Simulation summary

Crystal, Symmetry, Case, Functional, Remark, Result, experimental value
PaPt3, P63/mmc, (10-13) surface, r²SCAN, -, vacuum work function 4.5 eV, -
α-diniobium carbide, No. 62, -, r²SCAN, -, magnetic moment per atom 0.0 Bohr magnetons per atom, -
magnesium hafnate, No. 148, temperature: 600, r²SCAN, -, "largest principal value of the r2SCAN BTE lattice thermal conductivity tensor at 600 K 4.37 W/(m·K); Tr(κL)/3 of the isotopically pure material at 600 K (BTE, r2SCAN functional) 4.38 W/(m·K); Γ_4ph/Γ_total of heat-carrying phonons at 600 K (r2SCAN, BTE) 9.0 %; r2SCAN BTE mean free path Λ50 at 50% thermal conductivity accumulation at 600 K 33.2 nm; κL along a at 600 K (BTE, r2SCAN) 4.37 W/(m·K); BTE-calculated b-direction phonon thermal conductivity κph at 600 K in r2SCAN 4.37 W/(m·K)", -
YB12, Fm-3m, -, r2SCAN with the coupling to phonons, -, "Sommerfeld coefficient γ (r2SCAN, SOC-corrected where applicable) 2.92 mJ/(mol K²)", -
half-Heusler LiMgAs, -, -, r²SCAN, -, ρ_calc 3.01 g/cm3; energy relative to competing phases -88 meV per atom; atomisation energy per atom 2.95 eV per atom, -
CaGeSe2, No. 6, -, r2SCAN+rVV10, -, ρ_calc 4.50 g/cm3; energy relative to competing phases 37 meV per atom; atomisation energy per atom 4.17 eV per atom, -
Ca3IrO6, No. 14, -, r²SCAN, -, formation enthalpy -2.4 eV per atom, -
Pd6AlSe2, No. 119, -, r²SCAN, -, shear modulus G 22 GPa; tensile modulus 62 GPa, -
CaAgVO4, Pnma, -, r²SCAN, -, bulk modulus B 60 GPa, -
Fe6CoSi, P4/mmm, (112) surface, r²SCAN, -, surface energy per unit area 2.4 J/m^2, -
CaSiO3, P21/c, -, r²SCAN, -, theoretical band-gap energy 5.7 eV, -
(310)-oriented InSn2S4 surface, No. 65, -, r2SCAN+rVV10, -, surface energy per unit area 0.3 J/m^2, -
(10-1)-oriented NaLiZn3O4 surface, No. 8, -, r²SCAN, may be polar, surface energy per unit area 0.9 J/m^2, -
WRh, No. 51, -, GGA-PBEsol, -, bulk modulus B 320 GPa, -
Sc2SbTe, No. 166, -, r²SCAN, -, formation enthalpy -1.2 eV per atom, -
LuPaO4, No. 123, -, G0W0 with the Bethe-Salpeter equation (from r2SCAN), -, energy of the lowest-lying direct excitonic state at the G₀W₀+BSE level 4.84 eV; theoretical excitonic binding energy entering the optical bandgap 0.37 eV, -
SrCu2As2, No. 139, -, r²SCAN, -, formation enthalpy -0.6 eV per atom, -
Mg3ZnSe4, P-43m, (331) surface, r²SCAN, -, surface energy per unit area 0.7 J/m^2, -
Ra3Al3N5, No. 15, -, r²SCAN, -, ρ_calc 6.98 g/cm3; energy relative to competing phases 10 meV per atom; atomisation energy per atom 4.63 eV per atom, -
CaInO(BO3), No. 62, -, G₀W₀@r2SCAN (with r2SCAN's spin-orbit coupling added), -, "theoretical direct bandgap Eg,dir (G0W0 with SOC) 5.52 eV; lowest direct bandgap relative to the fundamental bandgap (one-shot GW with spin-orbit interaction) 0.00 eV", -
Mn5C2, C2/c, no spin, r2SCAN+rVV10, -, ρ_calc 8.12 g/cm3; atomisation energy per atom 4.48 eV per atom; N(EF) 0.971 per eV per atom, Mn5C2 (C2/c): density = 7.36 g/cm³ (X-ray)
InZr2Te4, No. 10, -, r²SCAN, -, magnetic moment per atom 0.0 Bohr magnetons per atom, -
Li3AlH6, R-3, -, r2SCAN+rVV10, -, volume 9 Å3/atom, volume = 8.94 Å³/atom (diffraction)
(210)-oriented Ti4MoRe5 surface, No. 123, -, r²SCAN, -, surface energy per unit area 3.3 J/m^2, -
(10-10)-oriented beta-diniobium nitride surface, -, -, GGA-PBEsol, -, surface energy per unit area 3.0 J/m^2, -
cadmium silicon phosphide chalcopyrite, -, -, "AMSET without the carriers' screening of phonons (r2SCAN's bands fitted to HSE06's, with spin-orbit coupling)", -, hole mobility at 600 K (AMSET) 45 cm2/V·s; peak thermoelectric power factor (PF) for holes calculated with AMSET at 600 K 33.8 μW/(cm K²); AMSET thermopower at 600 K for 10¹⁹ cm⁻³ hole doping 405 μV/K; p-type zT_max at 600 K for an assumed κ_lat 0.84; AMSET hole mobility along the second-best axis at 600 K 41 cm2/V·s; polar optical phonon scattering rate of holes in the pure crystal at 600 K 56.7 per ps, -
VZn, No. 123, -, r²SCAN, -, ρ_calc 6.97 g/cm3; energy relative to competing phases -55 meV per atom; atomisation energy per atom 3.20 eV per atom; N(EF) 0.49 per eV per atom, -
SrCu4As2, R-3m, (0001) surface, r2SCAN+rVV10, -, surface energy per unit area 1.2 J/m^2, -
Y4AsTe3, No. 65, -, r²SCAN, -, "minimum plasma frequency over all directions 2.81 eV; maximum directional plasma frequency ωp,max 3.29 eV; plasma frequency ωp along a 2.81 eV; ωp (E ∥ b) 3.28 eV; plasma frequency ωp along c 3.29 eV; square root of the Fermi-surface average of v_F² 5.13 10⁵ m/s", -
ZnAlBS4, No. 82, -, r²SCAN, -, "κL along a at room temperature (BTE, r2SCAN) 13.32 W/(m·K); BTE-calculated b-direction phonon thermal conductivity κph at room temperature in r2SCAN 13.32 W/(m·K); c-axis lattice thermal conductivity at room temperature from the Boltzmann transport equation with r2SCAN 16.46 W/(m·K); r2SCAN BTE mean free path Λ50 at 50% thermal conductivity accumulation at room temperature 200.8 nm; Tr(κL)/3 of the isotopically pure material at room temperature (BTE, r2SCAN functional) 14.72 W/(m·K); Γ_4ph/Γ_total of heat-carrying phonons at room temperature (r2SCAN, BTE) 4.9 %", -
tetragonal rutile tin dioxide, -, -, QSGW, -, theoretical band-gap energy 4.7 eV, band gap = 3.6 eV (bulk)
cubic Rb2KInF6, -, -, DD-r2SCANH with spin-orbit coupling, -, difference between the lowest direct and fundamental band gaps (E_dir − Eg) in DD-r2SCANH 0.30 eV, -